Calculated properties

tantalum tin selenide TaSnSe4 (P2/m)
functional: r²SCAN+D3(BJ)
mean atomic volume: 25.0 Å³/atom

silver chromium dioxide (C2/m), at the lattice parameters of NaCrO2
functional: RPBE
net magnetization: 0.00 μB/atom

O4RhSb (I41md)
functional: GGA-PBEsol
mean atomic volume: 11.2 Å³/atom

Mn-Co-Pd-Cu compound MnCoPdCu (Pmm2)
functional: MACE-MPA-0 (machine-learned potential)
remark: without LO-TO splitting
top zone-centre optical mode: 226 1/cm

Ti2N2O (Cmc21)
functional: MACE-MPA-0 (machine-learned potential)
Hill shear modulus: 25.71 GPa
Young's modulus (Voigt–Reuss–Hill average): 68.61 GPa

cubic SrHfO3 (Pm-3m)
functional: GGA-PBEsol
mean atomic volume: 13.7 Å³/atom

AsCrO6Sr2 (Fm-3m)
functional: PBE+U
mean atomic volume: 11.7 Å³/atom

titanium ruthenium oxide TiRu3O8 (Immm), (001) biaxial strain, ε = +0.8%
functional: r²SCAN
mean atomic volume: 10.6 Å³/atom

rock-salt sodium bromide, under biaxial strain of +2.4% in the (001) plane, other dimensions fixed
functional: GW (G₀W₀@LDA)
theoretical band gap: 6.36 eV
measured: unstrained NaBr (Fm-3m): band gap 7.7 eV (single crystal)

Cd4PbS4Se (I-4m2), under biaxial strain of +3% in the (100) plane, other dimensions fixed
functional: PBE+D3
theoretical band gap: 1.01 eV

cassiterite (stannic oxide)
functional: GGA-PBEsol
theoretical band gap: 0.58 eV
measured: band gap 3.6 eV (n-type)

Al6Ga2NP7 (Cm), applied [001]–[010] shear of +1.5%
functional: PW91
remark: doubtful: it includes the strain energy of another functional's geometry
E(ε) − E(0): 0.567 meV/atom

vanadium niobium nitride VNbN2 (P-6m2), (11-20) biaxial strain, ε = +1%
functional: GGA-PBE
lattice strain perpendicular to the (11-20) planes: -0.598 %

Ru-Co-Sn compound RuCoSn2 (P21), under biaxial strain of +1% in the (010) plane, other dimensions fixed
functional: GGA-PBE
highest spin moment of any atom: 0.981 μ_B
E(ε) − E(0): 2.993 meV/atom
avg. in-plane stress (+ = tension): 2.876 GPa

S2Te2TiW (P-6m2)
functional: rev-vdW-DF2
D(E) averaged from about 0.2 eV below to about 0.2 eV above EF: 0.649 states/eV per atom

gallium monosulfide (F-43m)
functional: DFT-LDA
formation enthalpy: -0.25 eV/atom
measured: GaS (P63/mmc): formation enthalpy -46.4 kcal/mol (298 K, combustion calorimetry)

platinum nickel germanide PtNiGe2 (Pmn21), uniaxial [001] strain of +1%
functional: GGA-PBE
mean atomic volume: 15.5 Å³/atom

vacancy-ordered double perovskite Cs2I6Pd
functional: GGA-PBEsol
lowest ω_opt(Γ) (< 0 if imaginary): 31.27 1/cm

AlAsGa3P3 (Cm), under biaxial strain of +3% in the (001) plane, other dimensions fixed
functional: GGA-PBE
directional harmonic mean hole mass ⟨1/mh*⟩⁻¹: 0.169 m_e
E(ε) − E(0): 19.46 meV/atom
avg. in-plane stress (+ = tension): 4.654 GPa

Mo4SSe7 (P3m1), under biaxial strain of -1.5% in the (0001) plane, other dimensions fixed
functional: DFT-LDA
directional harmonic mean hole mass ⟨1/mh*⟩⁻¹: 1.142 m_e

S5SeZn6 (P3m1), (0001) biaxial strain, ε = -3%
functional: GGA-PBE
directional harmonic mean hole mass ⟨1/mh*⟩⁻¹: 0.406 m_e

CdI2-type MgI2 (P-3m1), +2.25% shear strain between [1-100] and [11-20]
functional: PBE+D3(BJ)
E(ε) − E(0): 0.944 meV/atom
shear stress τ: 0.402 GPa

Heusler Co2MnSi (Fm-3m), +6.75% shear strain between [110] and [001]
functional: PET-OMat-S (machine-learned potential)
E(ε) − E(0): 23.11 meV/atom
shear stress τ: 9.847 GPa

zinc-blende cadmium(II) oxide
functional: SevenNet-0+D3(BJ) (machine-learned potential)
B0: 96 GPa
measured: CdO (Fm-3m): bulk modulus 150 GPa (powder, high-pressure X-ray diffraction)

SrPbZr2O6 (I-42m)
functional: GGA-PBEsol
a: 5.753 Å
c-axis length: 8.347 Å
theoretical density: 6.892 g/cc
average nearest-neighbour interatomic distance: 2.191 Å
shortest Sr–neighbor distance in the first coordination shell: 2.579 Å
maximum distance from Sr to its first-shell neighbors: 2.877 Å

GeO8Si2Sn (P1), (001) biaxial strain, ε = +0.5%
functional: GGA-PBE
a: 5.172 Å
lattice parameter b: 5.183 Å
c-axis length: 7.405 Å
theoretical density: 3.141 g/cc
average nearest-neighbour interatomic distance: 1.691 Å
shortest Sn–neighbor distance in the first coordination shell: 1.955 Å

As2In3P (I-4m2)
functional: GGA-PBE
C44: 35.40 GPa
Voigt-Reuss-Hill Poisson ratio ν_VRH: 0.279
Vickers hardness (empirical model): 4.041 GPa
longitudinal wave velocity of the polycrystalline aggregate: 4.143 km s⁻¹
polycrystalline shear wave velocity: 2.292 km s⁻¹
Debye temperature ΘD from the average sound velocity: 248.8 K

platinum palladium silicide PtPdSi2 (P21/m)
functional: GGA-PBE
D(E) averaged from about 0.2 eV below to about 0.2 eV above EF: 0.237 states/eV per atom

ZrNb3N4 (R-3m), at 6 GPa
functional: GGA-PBE
a: 3.140 Å
c-axis length: 30.58 Å
theoretical density: 8.127 g/cc
average nearest-neighbour interatomic distance: 2.207 Å
shortest Nb–neighbor distance in the first coordination shell: 2.192 Å
maximum distance from Nb to its first-shell neighbors: 2.213 Å

Ti-Ta-W-Mo compound TiTaW2Mo4 (P4/mmm)
functional: PET-OMAD-S (machine-learned potential)
formation enthalpy: -0.13 eV/atom

TiTa2Nb2Ru5 (P4/mmm), at 7.5 GPa
functional: SevenNet-0 (machine-learned potential)
mean atomic volume: 15.4 Å³/atom

lithium nickel tungsten oxide Li2NiW2O8 (P-1)
functional: mBJ
highest spin moment of any atom: 1.814 μ_B
measured: ordered moment 1.8 μB (triclinic, for Ni, 1.5 K, neutron powder diffraction)